First-principles data

- orthorhombic RbGe$_{2}$N$_{3}$ [Cmc2$_{1}$]: r2SCAN ΔE$_{hull}$ 7 meV per atom, cohesive energy 4.00 eV atom⁻¹, crystal density 5.63 g/cc
- AlB2-type ytterbium diboride: r2SCAN average Bader volume of Yb 13.2 Å³, average Bader volume of B 10.7 Å³
- tetragonal CrMnRu$_{4}$Ga$_{2}$ [P4/mmm]: r2SCAN average Bader volume of Cr 9.5 Å³, average Bader volume of Mn 9.8 Å³, average Bader volume of Ru 16.2 Å³, average Bader volume of Ga 11.0 Å³
- Hf2OsH2 [I4/mmm]: r2SCAN average volume per atom 12.2 Å3/atom
- hexagonal Sc$_{6}$ZnBi$_{2}$ [P$\bar{6}$2m]: r2SCAN ⟨ε$_{2}$^inter⟩ (800–2500 nm) 22
- orthorhombic MoFe$_{3}$Pt$_{4}$ [Pmma]: r2SCAN electronic DOS at the Fermi energy 0.48 per eV per atom
- K3Tl3PbO8 [R-3m]: r2SCAN m$_{h}$ (∥ ab) 2.1 m₀, c-axis hole mass m$_{h}$,c 7.9 m₀
- SrRhSb [P21/c]: r2SCAN+rVV10 average Bader volume of Sr 20.1 Å³, average Bader volume of Rh 25.9 Å³, average Bader volume of Sb 30.9 Å³
- tetragonal MgMnCo [P4mm]: r2SCAN electronic DOS at the Fermi energy 0.53 per eV per atom
- Ba5Ru2O9Br2 [P63/mmc]: r2SCAN ΔE$_{hull}$ 0.0 meV per atom, cohesive energy 5.19 eV atom⁻¹, crystal density 5.19 g/cc
- tetragonal HfCu$_{2}$Al$_{5}$ [I4/mmm]: r2SCAN average volume per atom 14.9 Å3/atom
- orthorhombic AgCuO$_{2}$ [Pmmm]: r2SCAN average volume per atom 12.8 Å3/atom; vs measured: AgCuO2 (R-3m): volume 12.39 Å³/atom (diffraction)
- orthorhombic Cs$_{2}$SnI$_{3}$Cl [Immm]: r2SCAN+rVV10 I 5p-band center vs. VBM (occupied states) -2.56 eV, n(Cl 3p) per atom summed over filled states 5.5, Cl 3p-band center vs. VBM (occupied states) -3.73 eV
- orthorhombic K$_{2}$SrTiO$_{4}$ [Pmn2$_{1}$]: r2SCAN n(K 3p) per atom summed over filled states 6.0, K 3p-band center vs. VBM (occupied states) -11.86 eV, n(Ti 3d) per atom summed over filled states 2.1, Ti 3d-band center vs. VBM (occupied states) -1.72 eV, n(O 2p) per atom summed over filled states 5.1, O 2p-band center vs. VBM (occupied states) -1.10 eV
- rhombohedral Sr$_{2}$Al$_{3}$Sn [R$\bar{3}$m]: r2SCAN electronic DOS at the Fermi energy 0.43 per eV per atom
- tetragonal KBrF [I4/mmm]: r2SCAN+rVV10 energy separation ΔE to the next valence band 0.78 eV
- tetragonal SrCa$_{2}$Ti$_{2}$O$_{7}$ [I4/mmm]: r2SCAN B/G 1.66, longitudinal wave speed c$_{L}$ 8.37 km/s, sound velocity v$_{T}$ (shear mode) 4.84 km/s, mean sound velocity v$_{m}$ 5.37 km/s, Debye temperature (Θ$_{D}$) 694 K, minimum lattice contribution to the thermal conductivity 1.9 W m-1 K-1
- Rb3LuP2 [Ibam]: r2SCAN+rVV10 n(Rb 4p) per atom summed over filled states 6.0, Rb 4p-band center vs. VBM (occupied states) -12.13 eV, n(Lu 5d) per atom summed over filled states 2.0, n(Lu 4f) per atom summed over filled states 14, Lu 4f-band center vs. VBM (occupied states) -4.09 eV, n(P 3p) per atom summed over filled states 4.4
- rhombohedral MnRh$_{3}$Zn$_{3}$ [R$\bar{3}$m]: r2SCAN ħω_p (intraband, unscreened) 4.37 eV, unscreened plasma energy (minimum over polarisation directions) 4.01 eV, lowest volume plasmon energy E$_{p}$ 12.95 eV, plasmonic figure of merit −ε′/ε″ at 633 nm 0.01, solar absorptivity of the opaque material 42 %, luminous transmittance T$_{lum}$ for a 10 nm thin film 22 %
- orthorhombic ZrSbSe [Immm]: r2SCAN n(Se 4p) per atom summed over filled states 4.6, Se 4p-band center vs. E$_{F}$ (occupied states) -3.27 eV
- monoclinic CuFeSe$_{4}$ [P2/m]: r2SCAN (remark: metallic, and in good metals electrons carry most of the heat) B/G 1.93, longitudinal wave speed c$_{L}$ 4.28 km/s, sound velocity v$_{T}$ (shear mode) 2.37 km/s, mean sound velocity v$_{m}$ 2.64 km/s, Debye temperature (Θ$_{D}$) 292 K, minimum lattice contribution to the thermal conductivity 0.69 W m-1 K-1
- NaHoSe2 [R-3m]: r2SCAN+rVV10 shifted to the HSE06 gap static index of refraction (electronic only) 2.35, ε$_{∞}$ 5.54, n at 589 nm 2.50, Δn(λ → ∞) 0.129, birefringence at a wavelength of 589 nm 0.172, Abbe coefficient 12
- tetragonal Hf$_{2}$NbGa$_{2}$ [P4/mbm]: r2SCAN n(Hf 5d) per atom summed over filled states 3.0, Hf 5d-band center vs. E$_{F}$ (occupied states) -1.71 eV, n(Nb 4d) per atom summed over filled states 4.1, Nb 4d-band center vs. E$_{F}$ (occupied states) -1.33 eV, n(Ga 4s) per atom summed over filled states 1.0, Ga 4s-band center vs. E$_{F}$ (occupied states) -6.75 eV
- triclinic Ba$_{2}$Fe(BO$_{3}$)$_{2}$ [P$\bar{1}$]: r2SCAN+U electron effective mass along [110] 12 m₀